First-principles data

At the r2SCAN level, Fe4N3 [I4/mmm] (spins ferromagnetic) shows a magnetic moment of 1.54 μB per atom. At the MS1 level, FeCuC5N6O [I4mm] (under biaxial strain of -0.8% in the (110) plane) shows a magnetic moment of 0.07 μB per atom. According to r2SCAN, MgVN2 [R-3m] (spins alternating (10-11) planes) has a magnetic moment of 0.00 μB per atom. At the LDA level, L10 NiFe [P4/mmm] (remark: not the ground state) shows a magnetic moment of 0.00 μB per atom. In experiments on Fe0.5Ni0.5 (alloy, Fm-3m), the saturation moment per atom is 1.69 μB (experimental value quoted from Swartzendruber et al.). According to mBEEF, Co3CuNi4 [P4/mmm] has a magnetic moment of 0.99 μB per atom. At the PBEsol+SOC level, Mn2CoSi [F-43m] (on the lattice of Mn2CoZn) (remark: doubtful) shows a magnetic moment of 0.75 μB per atom. According to PBEsol, Fe5Co4Pt [P4/mmm] has a magnetic moment of 2.09 μB per atom. At the HSE06 level, Mn5CuGe2 [Amm2] shows a magnetic moment of 2.52 μB per atom. According to PBEsol+SOC, CdCr2GeO6 [R3] has a magnetic moment of 0.60 μB per atom. At the r2SCAN level, SrOsF6 [R-3m] (at the lattice parameters of BaOsF6) shows a magnetic moment of 0.25 μB per atom. According to PBEsol, Ru3CoAgAl4 [Fmm2] (+3.6% (001) biaxial strain, out-of-plane dimension fixed) has a magnetic moment of 0.27 μB per atom. At the HSE06 level, Gd3AsO7 [C2221] (on the lattice of Gd3NbO7) shows a magnetic moment of 1.91 μB per atom.